{"compound": "atokite (Pd3Sn)", "system": "(001) biaxial strain, ε = -3%", "method": "vdW-DF-C09", "cell volume per atom [Å3/atom]": 15.5, "lab value": "unstrained Pd3Sn (Pm-3m): volume 15.61 Å³/atom (diffraction)"}
{"compound": "CrB", "space_group": "Cmcm", "method": "PET-OMat-S (machine-learned potential)", "cell volume per atom [Å3/atom]": 8.3, "lab value": "volume 8.50 Å³/atom (diffraction)"}
{"compound": "zirconium disilicide (ZrSi2)", "space_group": "P6222", "method": "rev-vdW-DF2", "cell volume per atom [Å3/atom]": 16.6, "lab value": "ZrSi2 (Cmcm): volume 16.79 Å³/atom (diffraction)"}
{"compound": "HgInN3O6", "space_group": "R3", "method": "PBEsol", "cell volume per atom [Å3/atom]": 14.8}
{"compound": "Mn13Fe3", "space_group": "Amm2", "system": "(100) biaxial strain, ε = +1.2%", "method": "r²SCAN", "remark": "doubtful: it relaxed to a cell whose proportions differ from the given one's by over 8%", "cell volume per atom [Å3/atom]": 14.4}
{"compound": "C4H5F3O3", "space_group": "P-1", "system": "at p = 4.5 GPa", "method": "r2SCAN+D3(BJ)", "cell volume per atom [Å3/atom]": 8.0, "lab value": "C4H5F3O3 (P-1) at ambient pressure: volume 9.98 Å³/atom (100 K, diffraction)"}
{"compound": "C4H12I4N2", "space_group": "P-1", "system": "at 4 GPa", "method": "PBEsol", "cell volume per atom [Å3/atom]": 11.7, "lab value": "C4H12I4N2 (P-1) at ambient pressure: volume 14.74 Å³/atom (295 K, diffraction)"}
{"compound": "Nb3In", "space_group": "Pm-3n", "method": "PBEsol", "cell volume per atom [Å3/atom]": 18.2, "lab value": "volume 18.64 Å³/atom (diffraction)"}
{"compound": "Ti2NbNi3Cu3Al3", "space_group": "Imm2", "system": "at p = 15 GPa", "method": "PET-MAD-S 1.6 (machine-learned potential)", "cell volume per atom [Å3/atom]": 12.0}
{"compound": "Sc4Bi3Se", "space_group": "Pm-3m", "system": "Immm ordering, 50% unlike pairs", "method": "SevenNet-0 (machine-learned potential)", "cell volume per atom [Å3/atom]": 25.8}
{"compound": "TiNb4", "space_group": "C2/m", "system": "ε_[100] = +0.8%, uniaxial", "method": "r²SCAN", "cell volume per atom [Å3/atom]": 17.9}
{"compound": "BaCaSnO4", "space_group": "Cmc21", "method": "PBEsol", "cell volume per atom [Å3/atom]": 15.0}
{"compound": "Fe2Pd3Ni3", "space_group": "Pm", "system": "(001) biaxial strain, ε = +0.75%", "method": "PET-OMat-S (machine-learned potential)", "cell volume per atom [Å3/atom]": 13.0}
{"compound": "Mn3SiTe4", "space_group": "I-42m", "method": "PBEsol", "remark": "not the ground state", "cell volume per atom [Å3/atom]": 28.6}
{"compound": "Si2CSn", "space_group": "Pmm2", "method": "PBEsol", "cell volume per atom [Å3/atom]": 17.0}
{"compound": "Ga4Te2SeS", "space_group": "Pm", "method": "HSE06+D3", "cell volume per atom [Å3/atom]": 27.3}